DFT results

BeZn3Te2S2 [C2]
functional: r2SCAN+D3(BJ)
mean electronic relative permittivity: 6.652
long-wavelength refractive index (mean over directions): 2.579

AuInTe2 [P1]
functional: DFT (PBEsol)
remark: doubtful
mean electronic relative permittivity: 16.00
long-wavelength refractive index (mean over directions): 4.000
measured: AuInTe2 (chalcopyrite, I-42d): refractive index = 3.3 (film, at 650 nm)

FrLiHgS2 [I-4m2]
functional: DFT (PBEsol)
remark: doubtful
mean electronic relative permittivity: 5.967
long-wavelength refractive index (mean over directions): 2.443

RbBeBr3 [Cmc21]
functional: DFT (r2SCAN)
mean electronic relative permittivity: 2.745
long-wavelength refractive index (mean over directions): 1.657

delafossite copper aluminum oxide [R-3m], uniaxial strain ε = +1.6% along [11-20]
functional: DFT (LDA)
mean electronic relative permittivity: 5.665
long-wavelength refractive index (mean over directions): 2.380
measured: unstrained CuAlO2 (R-3m): electronic permittivity = 5.1 (single crystal, in the basal plane, fit to refractive-index dispersion from interference fringes)

magnesium oxide [P3m1], sheared by +3.6% between the [1-100] and [11-20] axes
functional: HLE16
mean electronic relative permittivity: 2.461
long-wavelength refractive index (mean over directions): 1.569
measured: unstrained MgO (Fm-3m): electronic permittivity = 2.944 (single crystal, 300 K), refractive index = 1.7227 (polycrystal, at 1000 nm, 293 K)

Ca4SbCl5 [Immm]
functional: DFT (PBEsol)
remark: doubtful
mean electronic relative permittivity: 4.448
long-wavelength refractive index (mean over directions): 2.109

Li2LaScTe4 [P2/m], on the lattice of Li2LaYTe4
functional: DFT (r2SCAN)
remark: doubtful
mean electronic relative permittivity: 7.722
long-wavelength refractive index (mean over directions): 2.779

FrTlInCl3 [Cmmm]
functional: DFT (r2SCAN)
mean electronic relative permittivity: 3.446
long-wavelength refractive index (mean over directions): 1.856

La3CuSnSe7 [P63]
functional: r2SCAN+D3(BJ)-ATM
mean electronic relative permittivity: 7.953
long-wavelength refractive index (mean over directions): 2.820

K2Li4LaAcAs4 [C2/m], (001) in-plane biaxial strain of +1%, no out-of-plane cell relaxation
functional: DFT (PBEsol)
remark: doubtful
mean electronic relative permittivity: 9.346
long-wavelength refractive index (mean over directions): 3.057

La2C2SO [Cm]
functional: r2SCAN+D3(BJ)
mean electronic relative permittivity: 4.824
long-wavelength refractive index (mean over directions): 2.196

Bi2Ge2O7 [C2/m], external pressure of 12 GPa
functional: HLE16
mean electronic relative permittivity: 4.365
long-wavelength refractive index (mean over directions): 2.089

Ba2BiSbO5 [P21]
functional: DFT (PBEsol)
mean electronic relative permittivity: 5.347
long-wavelength refractive index (mean over directions): 2.312

pseudobrookite-type aluminum titanate
functional: r2SCAN+D3(BJ)
mean electronic relative permittivity: 3.847
long-wavelength refractive index (mean over directions): 1.961
measured: refractive index = 1.98 (orthorhombic, at 589 nm, least principal value)

B2PAs [P-4m2]
functional: SOGGA11
remark: doubtful
mean electronic relative permittivity: 10.10
long-wavelength refractive index (mean over directions): 3.178

SbAsN6 [R3]
functional: DFT (PBEsol)
remark: doubtful
mean electronic relative permittivity: 10.58
long-wavelength refractive index (mean over directions): 3.253

GaAl2BAs4 [Pm]
functional: DFT (PBEsol)
remark: doubtful
mean electronic relative permittivity: 11.45
long-wavelength refractive index (mean over directions): 3.384

Mg2AlGa3O8 [R-3m], +4.5% shear strain between [11-20] and [1-100]
functional: r2SCAN+D4
mean electronic relative permittivity: 3.305
long-wavelength refractive index (mean over directions): 1.818

Cs3TlIn2O6 [C2/m]
functional: DFT (PBEsol)
mean electronic relative permittivity: 5.011
long-wavelength refractive index (mean over directions): 2.239

Zn3ZrTi2N6 [P31m]
functional: DFT (r2SCAN)
mean electronic relative permittivity: 9.647
long-wavelength refractive index (mean over directions): 3.106

KBiSe2 [R3m], external pressure of 1.5 GPa
functional: r2SCAN+D3(BJ)-ATM
mean electronic relative permittivity: 8.156
long-wavelength refractive index (mean over directions): 2.856

Ca4Si2SeS7 [Pm]
functional: r2SCAN+D3(BJ)
mean electronic relative permittivity: 4.736
long-wavelength refractive index (mean over directions): 2.176

Sr2HfS4 [Pbam], uniaxial strain ε = -1% along [010]
functional: DFT (PBEsol)
remark: doubtful
mean electronic relative permittivity: 6.299
long-wavelength refractive index (mean over directions): 2.510

BaCaH2N2 [I41md]
functional: DFT (PBEsol)
mean electronic relative permittivity: 5.026
long-wavelength refractive index (mean over directions): 2.242

Sr2LaNbO6 [C2/m]
functional: DFT (PBEsol)
mean electronic relative permittivity: 4.716
long-wavelength refractive index (mean over directions): 2.172

In2H2O2SeS [Pm]
functional: DFT (PBEsol)
remark: doubtful
mean electronic relative permittivity: 5.354
long-wavelength refractive index (mean over directions): 2.314

CsSrCO3F [P-6m2], +0.75% isotropic strain within the (11-20) plane
functional: GAM
mean electronic relative permittivity: 2.491
long-wavelength refractive index (mean over directions): 1.578

RbLiZnO2 [I-4m2]
functional: r2SCAN+D3(BJ)-ATM
mean electronic relative permittivity: 3.266
long-wavelength refractive index (mean over directions): 1.807
birefringence (extraordinary less ordinary index): -0.084

wurtzite ZnTe [P63mc]
functional: DFT (r2SCAN)
mean electronic relative permittivity: 7.654
long-wavelength refractive index (mean over directions): 2.767
measured: ZnTe (F-43m): electronic permittivity = 7.28 (300 K); ZnTe (zincblende, F-43m): refractive index = 2.72 (at 2870 nm)

15R-zinc sulfide, uniaxial strain ε = +3.6% along [11-20]
functional: r2SCAN+D3(BJ)
mean electronic relative permittivity: 5.402
long-wavelength refractive index (mean over directions): 2.324
measured: unstrained ZnS (phase not stated): refractive index = 2.26 (below the gap); unstrained ZnS (zincblende, F-43m): electronic permittivity = 5.35

MgCd2ZnSe4 [Pm], external pressure of 1 GPa
functional: r2SCAN+D3(BJ)
mean electronic relative permittivity: 5.713
long-wavelength refractive index (mean over directions): 2.390